Simulation summary

DFT-PBE run on NaTl-type ZnLi (space group Fd-3m) finished: cell volume per atom = 15 Å^3/atom [experimental value: volume 15.14 Å³/atom (diffraction)]
DFT (LDA) run on Ga7CCl12 (space group R-3), under 8 GPa pressure finished: cell volume per atom = 17 Å^3/atom
DFT-PBEsol run on AlInSb2 (space group P3m1), +2% [11-20] uniaxial strain finished: cell volume per atom = 32 Å^3/atom
PET-OMAD-S (machine-learned potential) run on NiIrSi2 (space group Pmn2_1), -1.5% (001) biaxial strain finished: cell volume per atom = 13 Å^3/atom